{"formula": "rock-salt calcium selenide", "sg": "Fm3̄m", "xc": "r²SCAN", "volume [Å^3/atom]": 26.2}
{"formula": "elemental silver (Ag)", "xc": "r²SCAN", "volume [Å^3/atom]": 17.3, "measured": "volume = 17.06 Å³/atom (diffraction)"}
{"formula": "cubic barium chloride", "sg": "Fm3̄m", "xc": "PBEsol", "volume [Å^3/atom]": 31.7, "measured": "volume = 32.95 Å³/atom (diffraction)"}
{"formula": "GeSSe", "sg": "P3m1", "case": "-0.5% uniaxial strain along [0001]", "xc": "PBE+D3(BJ)", "volume [Å^3/atom]": 20.7}
{"formula": "Si₂GeSn", "sg": "P4̄m2", "case": "+2% biaxial strain in the (001) plane", "xc": "PBEsol", "volume [Å^3/atom]": 24.6}
{"formula": "CaF2-type platinum dialuminide", "case": "+0.8% biaxial strain in the (110) plane", "xc": "r²SCAN", "volume [Å^3/atom]": 17.3, "measured": "unstrained PtAl2 (Fm-3m): volume = 17.20 Å³/atom (diffraction)"}
{"formula": "zinc-blende GaAs", "sg": "F-43m", "case": "+3% uniaxial strain along [001]", "xc": "PBE", "volume [Å^3/atom]": 24.1, "measured": "unstrained GaAs (F-43m): volume = 22.59 Å³/atom (diffraction)"}
{"formula": "Mg₄Ag₄BiSb₃", "sg": "P4̄3m", "xc": "PET-OMAD-S (machine-learned potential)", "volume [Å^3/atom]": 23.0}
{"formula": "ZrAg₂Cd", "sg": "Fm3̄m", "xc": "PET-OMAD-S (machine-learned potential)", "volume [Å^3/atom]": 18.4}
{"formula": "O3-type sodium cobalt oxide", "case": "-0.5% biaxial strain in the (0001) plane", "xc": "LDA", "volume [Å^3/atom]": 8.8}
{"formula": "c-boron nitride", "case": "at 16 GPa", "xc": "WC", "volume [Å^3/atom]": 5.6, "measured": "BN (F-43m) at ambient pressure: volume = 5.91 Å³/atom (diffraction)"}
{"formula": "Sr₂ZnN₂", "sg": "I4/mmm", "case": "at 20 GPa", "xc": "PBEsol", "volume [Å^3/atom]": 15.4, "measured": "Sr2ZnN2 (I4/mmm) at ambient pressure: volume = 19.24 Å³/atom (diffraction)"}
{"formula": "Hf₂Ge", "sg": "I4/mcm", "case": "-2.4% biaxial strain in the (001) plane", "xc": "PBE", "volume [Å^3/atom]": 19.0}
{"formula": "fcc hafnium", "xc": "LDA", "volume [Å^3/atom]": 20.7, "measured": "Hf (P63/mmc): volume = 22.35 Å³/atom (diffraction)"}
{"formula": "B2 RuAl", "sg": "Pm-3m", "case": "-2% biaxial strain in the (001) plane", "xc": "PET-OMAD-S (machine-learned potential)", "volume [Å^3/atom]": 12.9, "measured": "unstrained RuAl (Pm-3m): volume = 13.39 Å³/atom (diffraction)"}
{"formula": "Ga₂AlN₃", "sg": "P3m1", "xc": "r²SCAN", "volume [Å^3/atom]": 11.1}